DFT results

According to PBEsol, orthorhombic AgAl5 intermetallic in Pmmm has a lowest optical phonon at the zone centre (negative if imaginary) of 81.97 cm⁻¹.
At the HSE06 level, CdMg3ZnS2Te3 in Cm shows a theoretical band gap of 2.15 eV.
At the HSE06 level, orthorhombic Mg4YSc3Ir2 intermetallic in Amm2 (biaxially strained by -1.5% in the (010) plane) shows a theoretical band gap of 0.00 eV.
At the HSE06+D3 level, rhombohedral GaSF in R3m (6 GPa) shows a theoretical band gap of 4.90 eV.
According to r²SCAN, orthorhombic Li2MgCdBiSb in Pmm2 ([001]–[100] shear strain: +5.4%) has an energy relative to the unstrained cell of 6.637 meV/atom and a shear stress of 1.543 GPa.
According to vdW-DF, WGe2 in I4/mmm (+2% biaxial strain in the (001) plane) has a lowest optical phonon at the zone centre (negative if imaginary) of 144.2 cm⁻¹.
At the r²SCAN level, tetragonal GeSi2 in I-4m2 (biaxially strained by -2% in the (001) plane) shows a lattice constant a of 3.818 Å, a lattice constant c of 16.75 Å, a density of 3.504 g/cm³, a mean distance to the nearest neighbour of 2.359 Å, a shortest distance from Ge to its first shell of neighbours of 2.373 Å and a longest distance from Ge to its first shell of neighbours of 2.377 Å.
At the PBEsol level, rhombohedral PtGe4S2Se3 in R3m shows a lowest optical phonon at the zone centre (negative if imaginary) of 29.38 cm⁻¹.
According to PET-MAD-S 1.6 (machine-learned potential), Sc2GaAl3N6 in P3m1 has a formation energy of -1.46 eV/atom.
According to PBEsol, monoclinic Ga2AsP in Cm has a longitudinal speed of sound in a polycrystal of 5.405 km/s, a transverse speed of sound in a polycrystal of 3.142 km/s and an elastic Debye temperature of 374.3 K.
At the PET-OMAD-S (machine-learned potential) level, trigonal yttrium nitride Y3N2 in P-3m1 shows a formation energy of -1.49 eV/atom.
At the LDA level, tetragonal Ti3Pd intermetallic in I4/mmm shows a mean Fermi velocity of 1.815 10⁵ m/s.
According to r²SCAN, orthorhombic MnCo2Sn3 intermetallic in Cmmm (biaxially strained by -1% in the (100) plane) has a density of states within about 0.2 eV of the Fermi level of 0.570 states/eV per atom, a spin polarisation near the Fermi level of -2.50 %, a largest spin moment on one atom of 3.403 μB, an energy relative to the unstrained cell of 2.262 meV/atom and a mean in-plane stress, positive in tension of -2.060 GPa.
According to r²SCAN, ScGe2SbSeS4 in Cm has a hole mass (harmonic mean over directions) of 0.317 m_e and a highest zone-centre vibration of the computed cell of 314.1 cm⁻¹.
According to optB88-vdW, orthorhombic TiNbRu3Al intermetallic in Amm2 has a density of states within about 0.2 eV of the Fermi level of 0.213 states/eV per atom.
According to LAK, hexagonal TaCu3 intermetallic in P63/mmc has a volume of 13.8 Å³/atom.
At the LAK level, TiGeSi in P4/mmm (on the lattice of WGeSi) shows a density of states within about 0.2 eV of the Fermi level of 0.748 states/eV per atom.
At the r²SCAN level, orthorhombic MgSO4 in Cmcm (5 GPa) shows a longest distance from S to its first shell of neighbours of 1.491 Å and a change in volume of -5.688 %.
As measured, Al2Te3 (phase not stated) has a band gap of 2.5 eV. According to DD-RSH-CAM, trigonal aluminum telluride Al2Te3 in P3m1 has a theoretical band gap of 1.16 eV.
At the r2SCAN-L level, chalcopyrite CuBS2 (biaxially strained by +1.5% in the (100) plane) shows an energy relative to the unstrained cell of 3.183 meV/atom and a mean in-plane stress, positive in tension of 2.574 GPa.
At the r²SCAN level, BaCaS2 in R-3m shows a theoretical smallest direct gap of 2.944 eV.
According to LDA, tetragonal Co2PdPt intermetallic in P4/mmm has a magnetic moment of 1.12 μB/atom.
According to TASK, trigonal strontium platinum tungsten oxide SrPtWO6 in P312 has a hole mass (harmonic mean over directions) of 1.578 m_e.
According to rMS-RPBEl, cubic Ta2CrRu intermetallic in Fm-3m has a theoretical band gap of 0.00 eV.
According to PET-OMat-S+D3(BJ) (machine-learned potential), orthorhombic Zn3S2Se in Cmc21 has a formation energy of -0.80 eV/atom.
When ZrN (Fm-3m) is measured, the volume is 11.99 Å³/atom (diffraction). According to OFR2, cubic ZrN has a volume of 11.9 Å³/atom.
According to HSE06, tetragonal Zr3Au2Ga intermetallic in P4/mmm has a lowest optical phonon at the zone centre (negative if imaginary) of 61.66 cm⁻¹.
At the PBEsol level, MgZnSi2As4 in I-4 shows an elastic Debye temperature of 338.3 K.
According to PET-OMAD-S (machine-learned potential), tetragonal In4N2PAs in I-42m (remark: metallic, and in good metals electrons carry most of the heat; the lattice part leaves out scattering by electrons, so may be too high) has a mean lattice thermal conductivity at 300 K of 16.08 W/(m K), a lattice thermal conductivity across the c axis at 300 K of 17.85 W/(m K), a lattice thermal conductivity along the c axis at 300 K of 12.54 W/(m K) and a mean lattice thermal conductivity at 300 K with a single isotope of each element of 16.11 W/(m K).
At the PBEsol level, orthorhombic Y2RuNiZn intermetallic in Imm2 (biaxially strained by +1% in the (001) plane) shows a density of states within about 0.2 eV of the Fermi level of 0.692 states/eV per atom, an energy relative to the unstrained cell of 1.953 meV/atom and a mean in-plane stress, positive in tension of 1.534 GPa.
At the r²SCAN level, trigonal Al6PAs2Sb3 in P3m1 shows a density of 3.821 g/cm³, a mean distance to the nearest neighbour of 2.504 Å, a lattice constant a of 4.166 Å, a lattice constant c of 20.47 Å and a mean distance from the Al site to its 4 nearest neighbours of 2.556 Å.
At the SevenNet-l3i5 (machine-learned potential) level, tetragonal Zr4CoAg intermetallic in P4/mmm shows a formation energy of -0.15 eV/atom.